Mn2GaGe (I4mm) | DFT-r2SCAN | lattice constant a 2.861 Å | lattice constant c 15.46 Å | density 6.617 g/cm³ | mean distance to the nearest neighbour 2.573 Å | shortest distance between two atoms 2.507 Å
trigonal GaAl2B3N6(10-10) slab (P31m, no. 157), film thickness 8.6 Å | DFT (LDA) | calculated smallest direct gap 2.778 eV
orthorhombic MnIn2TeO8 (Cmmm, no. 65), Tl-on-In substitution, 12.5% Tl-doped | DFT-HSE06 | lattice constant a 6.571 Å | lattice constant b 6.954 Å | lattice constant c 6.172 Å | mean distance from the doped site to its 6 nearest neighbours 2.199 Å | change in volume per atom 0.862 %
tetragonal In6AsSb5 (P4mm, no. 99), neutral Sb-site vacancy (site 1 of 5), 24-site supercell, all Δμ = 0 relative to the elemental phases | DFT-r2SCAN (remark: doubtful: it includes the strain energy of another functional's geometry) | formation energy 0.42 eV
orthorhombic ordered CrSeCl0.5I0.5 (Pmm2, no. 25), atomically thin sheet, 2-layer | DFT-HSE06 (remark: doubtful) | electron affinity 6.22 eV
monoclinic Ta2Hf2C3(001) slab (C2/m, no. 12), film thickness 10.6 Å | DFT-r2SCAN | surface energy 2.53 J/m2
tetragonal CdCsCl2Br (P4/mmm, no. 123), S-on-Cl substitution, site fraction 1/12 | WC | net spin moment of the cell 1 μB | largest spin moment on one atom 0.791 μB
NpAl3 (Pm-3m), neutral Np-on-Al antisite, 32-atom cell | vdW-DF2 (remark: doubtful: the moment doesn't fit the electron count, so bands are partly filled on this k-mesh) | net spin moment of the cell 0.642 μB | largest spin moment on one atom 3.629 μB
Ag4TeO4S (P213), I substituting for S, 1 in 4 | DFT-r2SCAN | net spin moment of the cell 1 μB | largest spin moment on one atom 0.184 μB
cubic InNb15 (Pm-3m, no. 221), neutral N interstitial defect, 32-atom cell, Nb-rich growth conditions | r²SCAN+D3(BJ)-ATM | formation energy -2.36 eV
TiO2-II (Pbcn, no. 60) | MVS | calculated widest gap near the Fermi level 3.146 eV | calculated gap between filled and empty levels 3.146 eV [experiment: TiO2 (Pbcn): band gap 3.18 eV (powder, nanostructure, valence-loss EELS and UV-VIS diffuse reflectance)]
tetragonal PdCo3Fe4 (I41/amd, no. 141) | DFT-PBEsol | density of states within about 0.4 eV of the Fermi level 0.947 states/eV per atom | spin polarisation near the Fermi level -66.41 % | elastic constant C11 208.9 GPa | elastic constant C12 213.8 GPa | elastic constant C13 189.0 GPa | elastic constant C33 238.7 GPa